DFT results

Within HSE06@PBE, Ba2YTaF12 (space group C222) (+2% uniaxial strain along [010]) is found to have a computed band-gap energy of 7.3 eV.

Li₁₆Sb₂N₈O (space group R3̄) (at 6 GPa) was studied in PBE0@PBE, where its computed band-gap energy equals 4.6 eV.

Within PBE, ScPb2SbO6 (space group P4/mmm) (at 4 GPa) is found to have a computed band-gap energy of 2.2 eV.

W₂S₃Se (space group P3̄m1) (P3̄m1 ordering, 5% unlike pairs) was studied in HSE06@PBE, where its computed band-gap energy equals 1.3 eV.

In3Ga2AlN6 (space group Cm) was studied in HSE06@PBE, where its computed band-gap energy equals 1.5 eV.

t-lanthanum niobate was studied in r2SCAN, where its computed band-gap energy equals 4.6 eV. Measurements on LaNbO4 (C2/c) find an optical gap of 4.35 eV (from a fit that allows for excitons, at an unstated temperature, by diffuse reflectance, on a powder).

Within LDA (VWN)+SOC, TaSe₂ (tantalum diselenide) (space group R3̄m) is found to have a computed band-gap energy of 0.0 eV. Measurements on TaSe2 (P63/mmc) find a band gap of 0 eV (a metal, no gap).

Sr2TiSnO6 (space group Fm-3m) was studied in B3LYP, where its computed band-gap energy equals 4.9 eV.

Within PBEsol, MnFe₂Si (space group Fm3̄m) (-1% [111] uniaxial strain) is found to have a computed band-gap energy of 0.0 eV.

Within r2SCAN, LuTaO4 (space group Cmmm) is found to have a computed band-gap energy of 3.1 eV.

K₆BiAs (space group P4/mmm) was studied in HSE03, where its computed band-gap energy equals 0.6 eV.

Within HSE06@PBE, KRbGe₂O₃ (space group R3̄m) is found to have a computed band-gap energy of 2.0 eV.

Within PBE, CaMgH₄ (space group P2₁/m) (-2.25% (010) biaxial strain, out-of-plane dimension fixed) is found to have a computed band-gap energy of 2.2 eV.

Within r2SCAN, Sc2O2S (space group I4/mmm) is found to have a computed band-gap energy of 2.2 eV.

LaSnAlTiO₆ (space group F4̄3m) was studied in HSE06, where its computed band-gap energy equals 3.0 eV.

Within HSE06, ZrNF (zirconium nitride fluoride) (space group P4/nmm) is found to have a computed band-gap energy of 3.4 eV.

Within LDA (VWN), rocksalt tin antimonide is found to have a computed band-gap energy of 0.0 eV. Experiment gives SnSb (alloy, R-3m) a band gap of 0 eV (metallic, no gap).

Within PBE, BaSrTi₂O₆ (BST50) (space group P4mm) (in the SrPbTi₂O₆ lattice) is found to have a computed band-gap energy of 1.9 eV. In the lab, Ba0.5Sr0.5TiO3 (alloy, Pm-3m) shows an optical gap of 3.05 eV (film, spin-coated at 5500 rpm on Si, annealed at 850 C, Tauc plot from reflectance).

Ag₂MgPb (space group P6₃/mmc) was studied in PBE, where its computed band-gap energy equals 0.0 eV.

Sb2Sr2CaCu2O8 (space group I4/mmm) was studied in HSE06, where its computed band-gap energy equals 0.0 eV.

Within BLYP, SrScCuS3 (space group Cmcm) (on the lattice of SrLuCuS3) is found to have a computed band-gap energy of 1.1 eV. As measured, unstrained SrScCuS3 (Cmcm) has a band gap of 2.24 eV (powder, diffuse reflectance).

Within revTPSS, LuScB₂S₆ (space group R3̄) (remark: doubtful: the result may have an error that comes from the set-up or the analysis) is found to have a computed band-gap energy of 1.7 eV.

Within PBE, Y₂CO (space group R3̄m) is found to have a computed band-gap energy of 0.0 eV.

Within HSE06, SbFeCTe (space group Pmn2₁) is found to have a computed band-gap energy of 0.0 eV.